Simulation summary

r2SCAN+D3(BJ) gives S in No. 154 ((11-20) plane strained biaxially by +4.5%, remaining dimensions unchanged) (remark: doubtful) an electron effective mass of 0.59 electron masses.
r2SCAN0 gives CaBAsO5 in P3121 (on the lattice of CaBPO5) a calculated band gap of 6.53 eV.
HISS predicts that Ag6Ir in No. 139 has a density of states within about 0.2 eV of the Fermi level of 0.405 states/eV per atom.
r2SCAN meta-GGA gives Al2Ga4N3AsP2 in No. 146 (biaxial ε∥ = +0.8%, (0001) plane) a volume of 15.8 Å³ per atom.
BEEF-vdW predicts that WMnRaO6 in No. 149 (at 6 GPa) has a magnetic moment of 0.33 μB per atom.
DFT (PBEsol) gives NaBiPb2O6 in C2/m a lowest optical phonon at the zone centre (negative if imaginary) of -74.65 cm⁻¹.
HSE06 hybrid DFT predicts that WNb12O33 in No. 5 has a shortest distance from Nb to its first shell of neighbours of 1.772 Å and a longest distance from Nb to its first shell of neighbours of 2.282 Å.
r2SCAN meta-GGA predicts that orthorhombic Bi2Se3 in Pnma (-0.75% uniaxial strain along [010]) has a volume of 29.6 Å³ per atom. Measurements on unstrained Bi2Se3 (Pnma) find a volume of 28.11 Å³/atom (diffraction).
DFT (PBEsol) predicts that ZnBe4S5 in No. 119 has a hole mass (harmonic mean over directions) of 0.517 m_e.
HSE06 hybrid DFT gives BiTh in No. 194 a calculated band gap of 0.00 eV.
optB86b-vdW gives CdGeO3 in No. 167 (fixed ZnGeO3 cell) a hole mass (harmonic mean over directions) of 1.656 m_e.
DFT (PBEsol) predicts that BaLaFeSnO6 in Pc (remark: not the ground state; doubtful) has a hole mass (harmonic mean over directions) of 1.441 m_e.